DFT results

Formula; Symmetry; Case; Method; Result; experimental value
cubic Nd4FeIn; F-43m, #216; -; DFT (PBE); a-axis lattice constant 13.89 Å; -
Ba2ZrPbO6; Fm-3m; -; DFT (PBEsol); "a-axis lattice constant 8.442 Å; density 7.387 g cm⁻³; mean nearest-neighbour (NN) spacing 2.260 Å"; -
orthorhombic CoNiPAs; Pmm2, #25; at 16 GPa; r2SCAN meta-GGA; "a-axis lattice constant 3.394 Å; unit cell dimension b 4.822 Å; unit-cell parameter c 5.838 Å; density 7.770 g cm⁻³; mean nearest-neighbour (NN) spacing 2.269 Å; shortest Co–X distance (X in the first shell) 2.239 Å"; -
orthorhombic IrRh; Pmmm, #47; -; r2SCAN meta-GGA; "a-axis lattice constant 2.707 Å; unit cell dimension b 3.831 Å; unit-cell parameter c 8.116 Å; density 17.47 g cm⁻³; mean nearest-neighbour (NN) spacing 2.699 Å; shortest Rh–X distance (X in the first shell) 2.696 Å"; -
MgCd2ZnTe4; I-4; +0.5% biaxial strain in the (001) plane; DFT (PBE); "a-axis lattice constant 6.512 Å; unit-cell parameter c 12.88 Å; density 5.018 g cm⁻³; mean nearest-neighbour (NN) spacing 2.751 Å; shortest Mg–X distance (X in the first shell) 2.814 Å; longest center-to-vertex distance in the Mg coordination polyhedron 2.814 Å"; -
trigonal CrFeAs2; P-3m1, #164; -; DFT (PBE); "a-axis lattice constant 3.643 Å; unit-cell parameter c 5.234 Å; density 7.112 g cm⁻³; mean nearest-neighbour (NN) spacing 2.448 Å; shortest As–X distance (X in the first shell) 2.416 Å; longest center-to-vertex distance in the As coordination polyhedron 2.542 Å"; -
monoclinic TiPtIr2Si4; Pm, #6; -; DFT (PBEsol); "a-axis lattice constant 5.423 Å; unit cell dimension b 3.565 Å; unit-cell parameter c 6.111 Å; density 10.40 g cm⁻³; mean nearest-neighbour (NN) spacing 2.425 Å; angle β between the conventional lattice vectors a and c 90.40 °"; -
tetragonal ordered W0.5Mo0.5O3; P4cc, #103; -0.5% biaxial strain in the (001) plane; DFT (PBEsol); "a-axis lattice constant 5.171 Å; unit-cell parameter c 7.963 Å; density 5.861 g cm⁻³; mean nearest-neighbour (NN) spacing 1.814 Å; shortest O–X distance (X in the first shell) 1.715 Å; longest center-to-vertex distance in the O coordination polyhedron 1.900 Å"; -
hexagonal Li2SeO; P-6m2, #187; -; DFT (PBE); "a-axis lattice constant 3.782 Å; unit-cell parameter c 9.124 Å; density 3.198 g cm⁻³; mean nearest-neighbour (NN) spacing 2.232 Å"; -
monoclinic ZrMoN2; C2/m, #12; +1.6% biaxial strain in the (001) plane; DFT (PBEsol); "a-axis lattice constant 15.47 Å; unit cell dimension b 3.071 Å; unit-cell parameter c 5.673 Å; density 7.952 g cm⁻³; mean nearest-neighbour (NN) spacing 2.176 Å; shortest Mo–X distance (X in the first shell) 2.116 Å"; -
orthorhombic SrYCo4C4; F222, #22; -2% biaxial strain in the (001) plane; DFT (PBEsol); "a-axis lattice constant 5.686 Å; unit cell dimension b 8.462 Å; unit-cell parameter c 9.151 Å; density 6.944 g cm⁻³; mean nearest-neighbour (NN) spacing 2.042 Å; shortest C–X distance (X in the first shell) 1.868 Å"; -
V4Co6BGe6; P-31m; -; DFT (PBE); "a-axis lattice constant 7.075 Å; unit-cell parameter c 5.016 Å"; -
CoNi2B3; Amm2; +3% biaxial strain in the (001) plane; DFT (PBE); "a-axis lattice constant 9.232 Å; unit cell dimension b 3.019 Å; unit-cell parameter c 7.141 Å; density 6.966 g cm⁻³; mean nearest-neighbour (NN) spacing 1.934 Å; shortest Co–X distance (X in the first shell) 2.072 Å"; -
monoclinic ordered Cd0.75Zn0.25Se0.5Te0.5; Cm, #8; -1% uniaxial strain along [001]; r2SCAN meta-GGA; "a-axis lattice constant 14.64 Å; unit cell dimension b 4.415 Å; unit-cell parameter c 7.574 Å; density 5.630 g cm⁻³; mean nearest-neighbour (NN) spacing 2.612 Å; shortest Cd–X distance (X in the first shell) 2.661 Å"; -
MoNbAg2Al4; Pmm2; -0.8% biaxial strain in the (100) plane; DFT (PBEsol); "a-axis lattice constant 3.886 Å; unit cell dimension b 3.892 Å; unit-cell parameter c 8.366 Å; density 6.725 g cm⁻³; mean nearest-neighbour (NN) spacing 2.737 Å; shortest Ag–X distance (X in the first shell) 2.718 Å"; -
MoSSe; P-6m2; +0.75% biaxial strain in the (0001) plane; PBE+D3(BJ); "a-axis lattice constant 3.233 Å; unit-cell parameter c 12.35 Å; density 6.147 g cm⁻³; mean nearest-neighbour (NN) spacing 2.468 Å; shortest Mo–X distance (X in the first shell) 2.419 Å; longest center-to-vertex distance in the Mo coordination polyhedron 2.518 Å"; -
Sn3Se5S; -; atomically thin sheet; DFT (PBE); "a-axis lattice constant 6.640 Å; mean nearest-neighbour (NN) spacing 2.682 Å; thickness between the outermost atoms 3.204 Å"; -
trigonal Mg3H4Se5; P-3m1, #164; at 4 GPa; PBE+D3(BJ); "a-axis lattice constant 3.955 Å; unit-cell parameter c 14.31 Å; density 4.043 g cm⁻³; mean nearest-neighbour (NN) spacing 1.869 Å; shortest Mg–X distance (X in the first shell) 2.613 Å; longest center-to-vertex distance in the Mg coordination polyhedron 2.745 Å"; -
orthorhombic Ti2VWSi8; C222, #21; -; r2SCAN meta-GGA; "a-axis lattice constant 8.159 Å; unit cell dimension b 8.476 Å; unit-cell parameter c 4.659 Å; density 5.723 g cm⁻³; mean nearest-neighbour (NN) spacing 2.491 Å; shortest W–X distance (X in the first shell) 2.569 Å"; -
NiAs-type MoN; -; +2% uniaxial strain along [1-100]; DFT (PBE); "a-axis lattice constant 2.898 Å; unit-cell parameter c 5.654 Å; density 8.997 g cm⁻³; mean nearest-neighbour (NN) spacing 2.180 Å; shortest Mo–X distance (X in the first shell) 2.180 Å; longest center-to-vertex distance in the Mo coordination polyhedron 2.186 Å"; unstrained MoN (hexagonal): density 9.2 g/cm³ (298 K)
hcp Re; -; -; DFT (PBE); "a-axis lattice constant 2.773 Å; unit-cell parameter c 4.480 Å; density 20.73 g cm⁻³; mean nearest-neighbour (NN) spacing 2.753 Å; shortest Re–X distance (X in the first shell) 2.753 Å; longest center-to-vertex distance in the Re coordination polyhedron 2.773 Å"; a = 2.76, c = 4.46 Å (hexagonal), density 21.02 g/cm³ (given as specific gravity)
trigonal EuSnN2; P3m1, #156; -; DFT (PBE); "a-axis lattice constant 3.755 Å; unit-cell parameter c 6.017 Å; density 6.749 g cm⁻³; mean nearest-neighbour (NN) spacing 2.172 Å; shortest N–X distance (X in the first shell) 2.056 Å; longest center-to-vertex distance in the N coordination polyhedron 2.518 Å"; -
rhombohedral MnZnO3; R32, #155; +3% biaxial strain in the (0001) plane; DFT (PBEsol); "a-axis lattice constant 5.149 Å; unit-cell parameter c 12.87 Å; density 5.674 g cm⁻³; mean nearest-neighbour (NN) spacing 1.928 Å; shortest Zn–X distance (X in the first shell) 2.005 Å; longest center-to-vertex distance in the Zn coordination polyhedron 2.272 Å"; -
triclinic CaMn2Si2O8; P1, #1; -; PBE+U; "a-axis lattice constant 5.020 Å; unit cell dimension b 5.064 Å; unit-cell parameter c 7.670 Å"; -
ZnSiN2; P3m1; -; DFT (PBE); "a-axis lattice constant 3.073 Å; unit-cell parameter c 5.271 Å; density 4.681 g cm⁻³; mean nearest-neighbour (NN) spacing 1.792 Å"; -
orthorhombic TbFe6Al6; Immm, #71; -; DFT (PBE); "a-axis lattice constant 4.989 Å; unit cell dimension b 8.513 Å; unit-cell parameter c 8.637 Å"; -
WVSn2S8; C2/m; +1.5% uniaxial strain along [010]; DFT (PBEsol); "a-axis lattice constant 12.24 Å; unit cell dimension b 7.703 Å; unit-cell parameter c 6.508 Å; density 4.612 g cm⁻³; mean nearest-neighbour (NN) spacing 2.394 Å; shortest Sn–X distance (X in the first shell) 2.601 Å"; -
trigonal Ga5AlAs6; P3m1, #156; +2.4% biaxial strain in the (0001) plane; DFT (PBEsol); "a-axis lattice constant 4.103 Å; unit-cell parameter c 19.39 Å; density 4.847 g cm⁻³; mean nearest-neighbour (NN) spacing 2.456 Å; shortest As–X distance (X in the first shell) 2.452 Å; longest center-to-vertex distance in the As coordination polyhedron 2.494 Å"; -
monoclinic ordered In0.75Ga0.25P0.25As0.75; Pm, #6; +1.2% biaxial strain in the (100) plane; DFT (PBEsol); "a-axis lattice constant 5.855 Å; unit cell dimension b 4.240 Å; unit-cell parameter c 16.98 Å; density 5.279 g cm⁻³; mean nearest-neighbour (NN) spacing 2.525 Å; shortest In–X distance (X in the first shell) 2.543 Å"; -
monoclinic ordered Zr0.5Ti0.5WSi2; Pm, #6; -; DFT (PBEsol); "a-axis lattice constant 4.895 Å; unit cell dimension b 3.948 Å; unit-cell parameter c 6.140 Å; density 8.665 g cm⁻³; mean nearest-neighbour (NN) spacing 2.513 Å; angle β between the conventional lattice vectors a and c 91.09 °"; -
GeBi3SbTe7; P3m1; at 4 GPa; rev-vdW-DF2; "a-axis lattice constant 4.257 Å; unit-cell parameter c 23.09 Å; density 7.857 g cm⁻³; mean nearest-neighbour (NN) spacing 3.012 Å; shortest Sb–X distance (X in the first shell) 2.981 Å; longest center-to-vertex distance in the Sb coordination polyhedron 3.130 Å"; -
CuZr; Pm-3m; -; DFT (PBE); "a-axis lattice constant 3.271 Å; density 7.346 g cm⁻³; mean nearest-neighbour (NN) spacing 2.832 Å; shortest Zr–X distance (X in the first shell) 2.832 Å; longest center-to-vertex distance in the Zr coordination polyhedron 2.832 Å"; "a = 3.256 Å (reference value quoted for comparison with XRD); CuZr (amorphous): density 7.3 g/cm³ (metallic glass)"